Calculated properties

DFT-r2SCAN gives epsilon-dititanium nitride (P4$_2$/mnm) a volume of 12.3 Å³/atom. In the lab, it shows a volume of 12.37 Å³/atom (diffraction).
DFT-PBE predicts that lonsdaleite-type tin (remark: without LO-TO splitting) has a top optical phonon of 184 cm-1. In experiments on Sn (β-Sn, I41/amd), the highest zone-centre phonon is 132.5 cm⁻¹ (Γ5 mode, neutron scattering).
revPBE predicts that a 2D slab of HfZrSn$_2$Se$_8$ has a work function of 5.58 eV.
DFT-PBE predicts that tetragonal KGdIr$_2$Se$_6$ (P4/mmm) has a lattice constant a of 4.824 Å, a lattice constant c of 10.29 Å, a density of 7.316 g/cm³, a mean distance to the nearest neighbour of 2.659 Å, a shortest distance from Se to its first shell of neighbours of 2.382 Å and a longest distance from Se to its first shell of neighbours of 3.411 Å.
DFT-PBE gives CaNiIn4 (Cmcm) an energy of formation of -0.30 eV/atom.
PET-OMat-S (machine-learned potential) predicts that TaW2CN2 (Amm2) (remark: without LO-TO splitting) has a top optical phonon of 643 cm-1.
DFT-PBE gives R-niobium pentoxide (C2/m) ((001) in-plane biaxial strain of +2%) a mean in-plane stress, positive in tension of 7.342 GPa.
DFT (LDA) predicts that hexagonal CaMnN$_2$ (P6$_3$/mmc) (ferromagnetic (10-10) sheets with alternating magnetization) has a net moment of 0.00 μB/atom.
GFN1-xTB (tight binding) gives rhombohedral SnSi$_4$C$_5$ (R3m) a volume of 11.7 Å³/atom.
DFT-PBE gives trigonal Zn$_2$SSe (P3m1) a calculated band gap of 1.52 eV.
PET-MAD-S 1.6+D3(BJ) (machine-learned potential) predicts that BaCdF2Cl2 (R-3m) (remark: without LO-TO splitting) has a top optical phonon of 330 cm-1.
PW91 gives Sn7C (Amm2) an energy of formation of 0.42 eV/atom.